Calculated properties

PBE run on cubic SnBaO₃ finished: theoretical density = 6.882 g/cm³, average distance from each atom to its closest neighbor = 2.266 Å, unit cell dimension a = 4.186 Å, ⟨d⟩ from the Ba site to its 12 NNs = 2.960 Å; vs experimental value: density 7.24 g/cm³, a = 4.118 Å (powder X-ray diffraction)
HSE06 run on tetragonal TiCaO₃ in P4mm, tetragonal finished: computed band gap Eg = 3.78 eV; vs experimental value: TiCaO3 (Pnma): band gap 3.6 eV (approximate)
r2SCAN run on orthorhombic VTa₂C₃ in Immm, orthorhombic finished: electronic DOS in a window of about ±0.2 eV centered on the Fermi energy = 0.424 states/eV per atom
r2SCAN run on trigonal ordered HgS₀.₇₅Se₀.₂₅ in P3m1, trigonal, on the lattice of Cd4S3Se finished: bulk elastic modulus = 63 GPa
LDA run on NiPtF6 in R-3, +1.5% biaxial strain in the (0001) plane, other dimensions held finished: computed band gap Eg = 0.70 eV
RPBE run on rhombohedral Y₂O₃ in R3̄c, rhombohedral finished: cell volume per atom = 15.1 Å^3/atom; vs experimental value: Y2O3 (Ia-3): volume 14.81 Å³/atom (diffraction)
EAM (force field) run on TaMo7 in C2/m, at 16 GPa finished: cell volume per atom = 15.0 Å^3/atom
rSCAN run on Bi2ScIn3N6 in C2 finished: me* = 0.28 m0
PBE run on cubic YO in F4̄3m, cubic finished: electronic DOS in a window of about ±0.2 eV centered on the Fermi energy = 0.760 states/eV per atom, Fermi velocity averaged over the Fermi surface = 3.926 10⁵ m/s
PBEsol run on tetragonal SnS₂ in I4̄2d, tetragonal finished: unit cell dimension a = 5.744 Å, unit cell dimension c = 10.02 Å, theoretical density = 3.675 g/cm³, average distance from each atom to its closest neighbor = 2.411 Å; vs experimental value: SnS2 (P-3m1): density 4.5 g/cm³ (288 to 298 K)
PBEsol run on ScAg2 in I4/mmm finished: cell volume per atom = 18.0 Å^3/atom
r2SCAN run on tetragonal BiCuO₂ in P4mm, tetragonal finished: electronic DOS in a window of about ±0.2 eV centered on the Fermi energy = 0.180 states/eV per atom, Fermi velocity averaged over the Fermi surface = 5.270 10⁵ m/s
PBE run on tetragonal AlNaSi in P4/nmm, tetragonal, -0.5% biaxial strain in the (110) plane finished: lowest optical-branch frequency at the BZ center (negative for an imaginary mode) = 101.0 1/cm
PBEsol run on orthorhombic Al₅GaP₆ in Pmm2, orthorhombic finished: cell volume per atom = 20.4 Å^3/atom
LDA run on monoclinic Al₃Ga₃N₄As₂ in Cm, monoclinic (remark: doubtful: it includes the strain energy of another functional's geometry) finished: formation energy per atom = -0.60 eV atom⁻¹
PBEsol run on ScNb3 in P2/m finished: shortest bond length from Nb to its first coordination sphere = 2.801 Å, longest Nb bond length in the first coordination shell = 3.582 Å